{"compound": "InAl2P3", "space_group": "P3m1", "method": "PET-OMat-S (machine-learned potential)", "G_Hill [GPa]": 40.21, "E_Hill [GPa]": 102.1, "c11 [GPa]": 132.7, "c12 [GPa]": 46.53, "c13 [GPa]": 38.92, "c33 [GPa]": 148.7}
{"compound": "BiSb2Se3", "space_group": "P3m1, no. 156", "method": "PBE+D3(BJ)", "formation energy per atom [eV per atom]": -0.28}
{"compound": "ScMg2TaO6", "space_group": "Fm-3m", "method": "MACE-MPA-0 (machine-learned potential)", "lowest Γ-point phonon frequency excluding acoustic modes (imaginary reported as negative) [cm-1]": -286.6}
{"compound": "Hf3Ta2NbC6", "space_group": "C2/m", "system": "+2% biaxial strain in the (001) plane", "method": "PBE", "volume per atom [Å³/atom]": 12.2}
{"compound": "aluminum diboride", "space_group": "P6/mmm, no. 191", "system": "-4.5% biaxial strain in the (0001) plane, other dimensions held", "observed": "unstrained AlB2 (hexagonal AlB2-type, P6/mmm): highest zone-centre phonon 980 cm⁻¹ (Raman scattering)", "method": "MACE-MPA-0 (machine-learned potential)", "remark": "without LO-TO splitting", "ω_max(Γ) [cm-1]": 892}
{"compound": "CuAl3", "space_group": "P4/mmm, no. 123", "method": "PBEsol", "remark": "doubtful", "average v_F [10⁵ m/s]": 10.35}
{"compound": "FeCu", "space_group": "R-3m", "observed": "FeCu (alloy, Fm-3m): formation enthalpy 25.99 kJ/mol (DSC heat of decomposition into Fe and Cu)", "method": "PBE", "remark": "doubtful: it includes the strain energy of another functional's geometry", "formation energy per atom [eV per atom]": 0.17}
{"compound": "keatite (silicon dioxide)", "observed": "volume 13.22 Å³/atom (293 K, diffraction)", "method": "non-SCC DFTB (tight binding)", "volume per atom [Å³/atom]": 13.4}
{"compound": "Sn6SSe2Te3", "space_group": "C2/m, no. 12", "method": "PET-OMat-S (machine-learned potential)", "volume per atom [Å³/atom]": 29.7}
{"compound": "ZrPtSe4", "space_group": "P2/m, no. 10", "system": "at 0.5 GPa", "method": "GFN1-xTB (tight binding)", "remark": "doubtful: it relaxed to a cell whose proportions differ from the given one's by over 8%", "DOS within ~0.2 eV of E_F [states/eV per atom]": 0.161}
{"compound": "perovskite potassium nickel trifluoride", "system": "+1.5% biaxial strain in the (001) plane", "observed": "unstrained KNiF3 (cubic perovskite, Pm-3m): highest zone-centre phonon 446 cm⁻¹ (infrared-active stretching mode, infrared spectroscopy)", "method": "r²SCAN", "remark": "not the ground state; without LO-TO splitting", "ω_max(Γ) [cm-1]": 463}
{"compound": "ordered YSc0.5Al0.5N2", "space_group": "P2/m, no. 10", "method": "r²SCAN", "volume per atom [Å³/atom]": 12.3}
{"compound": "Cs2SnBr3I3", "space_group": "Fmm2, no. 42", "observed": "Cs2SnBr3I3 (cubic, Fm-3m): band gap 1.43 eV", "method": "r²SCAN", "theoretical E_g^dir [eV]": 0.831}
{"compound": "In2Ga2Se3Te", "space_group": "P3m1", "method": "PBE+D3(BJ)", "formation energy per atom [eV per atom]": -0.41}
{"compound": "TaSbO5", "space_group": "Cmcm", "method": "HSE06", "theoretical electronic band gap [eV]": 2.92}
{"compound": "orthorhombic BTO", "observed": "refractive index 2.395 (orthorhombic, at 589 nm, least principal value); BaTiO3 (tetragonal perovskite, P4mm): electronic permittivity 5.3 (single crystal, ellipsometry)", "method": "PBEsol", "lowest Γ-point phonon frequency excluding acoustic modes (imaginary reported as negative) [cm-1]": -77.67, "direction-averaged optical dielectric constant": 6.025, "long-wavelength refractive index n_∞ averaged over polarisation directions": 2.455}
{"compound": "Sn3Se5S", "system": "sheet, -1% biaxial strain in its plane", "method": "LAK", "remark": "doubtful", "conduction band minimum below the vacuum level [eV]": 5.10}
{"compound": "Co3Ge2", "space_group": "P-6m2, no. 187", "system": "-0.75% uniaxial strain along [0001]", "method": "PBEsol", "net magnetization [Bohr magnetons per atom]": 0.38}
{"compound": "ordered ReS0.5Se0.25Te1.25", "space_group": "Pm, no. 6", "method": "r²SCAN+rVV10", "DOS within ~0.4 eV of E_F [states/eV per atom]": 0.278}
{"compound": "rocksalt scandium mononitride", "space_group": "Fm-3m, no. 225", "observed": "bulk modulus 221 GPa (powder, synchrotron XRD in a diamond anvil cell to 53.9 GPa)", "method": "LDA", "incompressibility [GPa]": 227}
{"compound": "NiAuCuAl", "space_group": "F-43m, no. 216", "method": "PET-OMat-S (machine-learned potential)", "remark": "without LO-TO splitting", "ω_max(Γ) [cm-1]": 259}
{"compound": "Sc2GeSiO7", "space_group": "Cm, no. 8", "method": "MACE-MPA-0+D3(BJ) (machine-learned potential)", "incompressibility [GPa]": 148}
{"compound": "CsSb2Se4", "space_group": "P-1", "system": "+3% biaxial strain in the (001) plane", "method": "LDA", "hole effective mass (harmonic mean over directions) [m0]": 0.731}
{"compound": "Mn2SeSO8", "space_group": "Amm2, no. 38", "method": "r²SCAN", "maximum first-shell bond length around selenium [Å]": 1.674}
{"compound": "copper(II) stannate", "space_group": "C2/m, no. 12", "method": "SevenNet-l3i5 (machine-learned potential)", "incompressibility [GPa]": 67}
{"compound": "ordered Zr0.5Ti0.5N", "space_group": "P4/mmm, no. 123", "method": "r²SCAN", "volumetric mass density [g/cm3]": 6.333, "mean nearest-neighbor separation [Å]": 2.214, "lattice parameter along the a axis [Å]": 3.145, "length of lattice vector c [Å]": 4.429, "closest interatomic contact involving titanium [Å]": 2.214}
{"compound": "ordered In0.25Ga0.25Al0.5N", "space_group": "Pm, no. 6", "system": "+0.75% biaxial strain in the (010) plane", "method": "SevenNet-0 (machine-learned potential)", "E(ε) − E(0) [meV/atom]": 1.424, "average in-plane stress (tensile positive) [GPa]": 2.478}
{"compound": "barium monogermanide", "space_group": "Cmcm, no. 63", "observed": "a = 5.062, b = 11.954, c = 4.301 Å (X-ray diffraction, on the paper's own axes)", "method": "PBE", "lattice parameter along the a axis [Å]": 5.096, "b lattice parameter [Å]": 12.23, "length of lattice vector c [Å]": 4.348, "volumetric mass density [g/cm3]": 5.146, "mean nearest-neighbor separation [Å]": 3.074, "shortest Ge nearest-neighbour distance [Å]": 2.683}
{"compound": "PtPdF8", "space_group": "C2, no. 5", "system": "+0.5% uniaxial strain along [100]", "method": "PET-MAD-S 1.6 (machine-learned potential)", "volume per atom [Å³/atom]": 12.7}
{"compound": "orthorhombic PtSi", "space_group": "Pnma", "system": "-1% biaxial strain in the (001) plane", "method": "PBEsol", "remark": "without LO-TO splitting", "ω_max(Γ) [cm-1]": 408}
{"compound": "hollandite KIr4O8", "space_group": "I4/m, no. 87", "system": "-2% biaxial strain in the (001) plane", "method": "PET-OMAD-S (machine-learned potential)", "E(ε) − E(0) [meV/atom]": 6.110, "average in-plane stress (tensile positive) [GPa]": -4.129}
{"compound": "In2GaSb3Se9", "system": "sheet", "method": "HSE06@PBE", "remark": "doubtful", "conduction band minimum below the vacuum level [eV]": 4.24}